First-principles data

| crystal | space group | system | method | remark | result | experiment |
|---|---|---|---|---|---|---|
| TaW<sub>2</sub> | Fmmm | (001) in-plane biaxial strain of +1.5%, no out-of-plane cell relaxation | PBE | - | mean nearest-neighbour distance 2.767 angstrom; smallest first-neighbour distance of tantalum 2.827 angstrom; longest Ta bond length in the first coordination shell 2.837 angstrom | - |
| ordered Hf<sub>0.5</sub>Ti<sub>0.5</sub>S<sub>2</sub> | - | atomically thin sheet | PET-OMat-S (machine-learned potential) | - | average two-dimensional elastic modulus E<sub>2D</sub> 75.27 N/m | - |
| KI | Fm-3m | - | PBEsol | - | cell length a 7.015 angstrom; ρ 3.195 g/cc; mean nearest-neighbour distance 3.507 angstrom; smallest first-neighbour distance of potassium 3.507 angstrom; longest K bond length in the first coordination shell 3.507 angstrom | a = 7.05 Å (298 K), density 3.13 g/cm³ (theoretical density) |
| InN | P-6m2 | WC-type before relaxation | PET-OMat-S (machine-learned potential) | doubtful: it includes the strain energy of another functional's geometry | enthalpy of formation 0.58 eV per atom | InN (P63mc): formation enthalpy -4.1 kcal/mol, or -0.0889 eV/atom (298.15 K) |
| AuCuSn<sub>2</sub> | P-6m2 | - | PBE | - | cell length a 4.301 angstrom; cell length c 10.74 angstrom; ρ 9.612 g/cc; mean nearest-neighbour distance 2.688 angstrom | - |
| SrTi2ZrO6 | P4/mmm | at 4 GPa | PBEsol | - | calculated energy gap 0.00 eV | - |
| CuSnAl<sub>4</sub>O<sub>8</sub> | C2/m | - | SevenNet-l3i5 (machine-learned potential) | - | enthalpy of formation -2.16 eV per atom | - |
| Ca<sub>3</sub>Ag<sub>3</sub>As<sub>2</sub>P | P3 | - | PW91 | - | calculated energy gap 0.00 eV | - |
| Al3P2As | Imm2 | +2.4% biaxial strain in the (001) plane | LDA | - | longest P bond length in the first coordination shell 2.386 angstrom; strain component in the direction normal to (001) -2.570 % | - |
| TlCrTe<sub>2</sub> | P4/mmm | - | LDA | - | density of states N(E) averaged over approximately E<sub>F</sub> ± 0.2 eV 0.489 states/eV per atom; avg. Fermi velocity v<sub>F</sub> 6.161 10⁵ m/s; near-E<sub>F</sub> spin polarization 21.56 %; max. atomic spin moment m<sub>s</sub> 3.959 Bohr magnetons | - |
| ordered PbTe<sub>0.5</sub>S<sub>0.5</sub> | R-3m | - | PBEsol | - | cell length a 4.363 angstrom; cell length c 21.34 angstrom; ρ 8.128 g/cc; mean nearest-neighbour distance 3.033 angstrom | - |
| GaAl<sub>2</sub>Sb<sub>3</sub> | I-4m2 | uniaxial [001] strain of +0.5% | PBE0 | - | calculated energy gap 2.09 eV | - |
| CoNiSi<sub>2</sub> | Pmc2<sub>1</sub> | - | PBE | - | longest Si bond length in the first coordination shell 2.616 angstrom | - |
| InCuOTe | Pmm2 | at 1 GPa | PBEsol | - | calculated energy gap 0.00 eV | - |
| Pb2SiGe3 | Cm | +1.2% uniaxial strain along [001] | PBEsol | - | longest Ge bond length in the first coordination shell 2.731 angstrom; mean strain normal to the load axis -0.393 % | - |
| wurtzite ZnS | - | under biaxial strain of +0.75% in the (10-10) plane | PBEsol+D3 | - | orientationally averaged effective hole mass (harmonic average) 0.459 m_0; E<sub>strain</sub> 0.888 meV atom⁻¹; mean biaxial stress (tension positive) 1.115 GPa | unstrained ZnS (P63mc): hole mass 1.4 m_e (along c, top) |